Crystal  Symmetry  Case  Functional  Remark  Result  expt.
nickel  Im-3m  -  GGA-PBE  -  mean Fermi velocity 2.681 10⁵ m/s; spin polarisation near the Fermi level -68.69 %; largest spin moment on one atom 0.577 μB; energy relative to the fcc structure 93.86 meV/atom  Ni (Fm-3m): ordered moment 0.62 μB (for Ni, neutron scattering)
Pt3Ag intermetallic  Pm-3m  using the Pt3Zn cell parameters  PBE+rVV10L  -  mean Fermi velocity 4.418 10⁵ m/s  -
TiCoMoAl intermetallic  F-43m  using the TiWMoAl cell parameters  LDA (VWN)  doubtful  mean Fermi velocity 2.252 10⁵ m/s  -
Co2GeSi  P4/mmm  pressure: 8 GPa  GGA-PBEsol  doubtful  mean Fermi velocity 3.502 10⁵ m/s  -